Simulation summary

Compound & Space group & Method & Bulk modulus B$_{0}$ [GPa] & expt. \\
\hline
Ba$_{6}$HfO$_{8}$ & Fm-3m & r2SCAN & 81 & - \\
ordered Mg$_{0.5}$Hg$_{0.5}$Se & Pmn2$_{1}$ & r²SCAN+rVV10 & 51 & - \\
CuMgV2O7 & P2/c & r²SCAN+U & 80 & - \\
AuInTi$_{6}$ & Pm-3 & r2SCAN & 125 & - \\
C$_{3}$Mo$_{2}$Y$_{2}$ & C2/m & r2SCAN & 165 & - \\
AsAu$_{4}$Cd$_{10}$ & R-3m & r2SCAN & 69 & - \\
LaMoN$_{3}$ & C2/c & r2SCAN & 91 & - \\
barium azide (Ba(N$_{3}$)$_{2}$) & P2$_{1}$/m & r2SCAN & 39 & bulk modulus 42 GPa \\
aragonite CaCO3 & Pnma & r2SCAN & 77 & bulk modulus 66.5 GPa (high-pressure X-ray diffraction) \\
GeS$_{3}$Si & P2$_{1}$/c & r²SCAN+rVV10 & 21 & - \\
La5Ru2 & C2/c & r2SCAN & 40 & - \\
ordered In$_{0.5}$Al$_{0.5}$Sb & R3m & r2SCAN & 49 & - \\